DFT results

According to r²SCAN, rock-salt LiBr (Fm-3m) (no spin) has an E_form of -1.74 eV per atom. In the lab, LiBr (cubic, Fm-3m) shows a formation enthalpy of -350 kJ/mol, or -1.81 eV/atom.
According to r²SCAN, UIr₂As₂ (#129) has an E_form of -0.61 eV per atom.
According to r²SCAN+U, Cr2Nb4O13 (C2/m) has an E_form of -2.80 eV per atom.
At the r²SCAN level, MgFe₄Al₈ (#139) shows an E_form of -0.20 eV per atom.
At the r²SCAN level, KLaMo2O8 (I-4) shows an E_form of -2.64 eV per atom.
According to GGA-PBE, double perovskite Sr₂AlTaO₆ (#225) has an E_form of -3.06 eV per atom.
At the r²SCAN+rVV10 level, IrTe₂Cl (#29) shows an E_form of -0.56 eV per atom.
According to r²SCAN, TiRe₂Os (#216) (NM calculation) has an E_form of -0.15 eV per atom.
According to r²SCAN+D4, As₄S₄·2H₂O (#1) has an E_form of -0.51 eV per atom.
At the r²SCAN level, Mn₃N₂ (#194) shows an E_form of -0.43 eV per atom. In experiments on Mn3N2 (I4/mmm), the formation enthalpy is -191.63 kJ/mol, or -0.39722 eV/atom (298 K).
According to r²SCAN, CrNiRh (#123) has an E_form of -0.04 eV per atom.
At the r²SCAN level, W₂Ni₃As (#194) shows an E_form of -0.07 eV per atom.
According to r²SCAN, Ti4C2N (C2/m) has an E_form of -1.25 eV per atom.
According to r²SCAN+U, PbFe2O4 (Ama2) has an E_form of -1.56 eV per atom.
According to rev-vdW-DF2, BiTeI (#156) has an E_form of -0.35 eV per atom. Measurements on it find a formation enthalpy of -0.2853 eV/atom (298 K, EMF data of Aliev and Babanly 2008).
At the GGA-PBE level, Ta₂Si (#140) shows an E_form of -0.56 eV per atom. When it is measured, the formation enthalpy is -127 kJ/mol, or -0.438 eV/atom (298 K).
According to r²SCAN, Sc2Ni2GeTe (R-3m) has an E_form of -0.85 eV per atom.
At the r²SCAN+U level, Fe3CrO6 (Cm) shows an E_form of -1.82 eV per atom.
According to r²SCAN, Li₄SmTl₃ (#46) has an E_form of -0.28 eV per atom.
According to r²SCAN+rVV10, SbCH₃Cl₂ (#11) has an E_form of -0.49 eV per atom.
At the r²SCAN+rVV10 level, CaAuAs (#194) shows an E_form of -0.98 eV per atom.
At the r²SCAN level, GdAg3 (Pm-3m) shows an E_form of -0.01 eV per atom.
At the r²SCAN level, FePd₂Te₂ (#11) shows an E_form of -0.26 eV per atom.
According to r²SCAN, Ni5SnGeSi3 (Cmc21) has an E_form of -0.35 eV per atom.